DFT results

* MgCNi3 (Pm-3m): PET-MAD-S 1.6 (machine-learned potential) (remark: without LO-TO splitting) highest Γ-point phonon frequency 600 1/cm
* zinc-blende SiGe (F-43m), at 1 GPa: GGA-PBEsol (remark: without LO-TO splitting) highest Γ-point phonon frequency 414 1/cm [experiment: Si0.5Ge0.5 (diamond-type random alloy, Fd-3m): highest zone-centre phonon = 490 cm⁻¹ (film, 300 K, Raman scattering)]
* Al3GaN4 (P-4m2): GGA-PBEsol (remark: without LO-TO splitting) highest Γ-point phonon frequency 812 1/cm
* intermetallic IrRhCu2 (P3m1): r²SCAN (remark: without LO-TO splitting) highest Γ-point phonon frequency 252 1/cm
* intermetallic Li2CuSn (F-43m): GGA-PBEsol (remark: without LO-TO splitting) highest Γ-point phonon frequency 394 1/cm
* intermetallic TiTaW2 (Cmm2): r²SCAN (remark: without LO-TO splitting) highest Γ-point phonon frequency 220 1/cm
* rock-salt BaS, +0.8% biaxial strain in the (001) plane: GGA-PBEsol (remark: without LO-TO splitting) highest Γ-point phonon frequency 153 1/cm [experiment: unstrained BaS (Fm-3m): highest zone-centre phonon = 150 cm⁻¹ (infrared reflection TO mode)]
* rock-salt CaSe (Fm-3m), at 2 GPa: GGA-PBEsol (remark: without LO-TO splitting) highest Γ-point phonon frequency 196 1/cm [experiment: CaSe (Fm-3m) at ambient pressure: highest zone-centre phonon = 168 cm⁻¹ (single crystal, infrared reflection)]
* Cu2RhAg (P3m1): PET-OMat-S (machine-learned potential) (remark: without LO-TO splitting) highest Γ-point phonon frequency 238 1/cm
* nickeline (NiAs): GGA-PBEsol (remark: without LO-TO splitting) highest Γ-point phonon frequency 300 1/cm
* NbCo2Cu (P4/mmm): MACE-MPA-0 (machine-learned potential) (remark: without LO-TO splitting) highest Γ-point phonon frequency 241 1/cm
* C (Fd-3m), +0.8% uniaxial strain along [001]: GGA-PBEsol (remark: without LO-TO splitting) highest Γ-point phonon frequency 1304 1/cm [experiment: unstrained C (diamond, Fd-3m): highest zone-centre phonon = 1332 cm⁻¹ (single crystal, Raman)]
* GaAl2P3 (I-4m2): PET-OMAD-S (machine-learned potential) (remark: without LO-TO splitting) highest Γ-point phonon frequency 442 1/cm
* sphalerite ZnSe, +2% biaxial strain in the (111) plane: GGA-PBEsol (remark: without LO-TO splitting) highest Γ-point phonon frequency 206 1/cm [experiment: unstrained ZnSe (zinc blende, F-43m): highest zone-centre phonon = 205 cm⁻¹ (powder, 300 K, Raman scattering)]
* NiAs-type NiSb, at 5 GPa: PET-OMat-S (machine-learned potential) (remark: without LO-TO splitting) highest Γ-point phonon frequency 280 1/cm
* GeC (R-3m), +3% uniaxial strain along [1-100]: GGA-PBEsol (remark: without LO-TO splitting) highest Γ-point phonon frequency 949 1/cm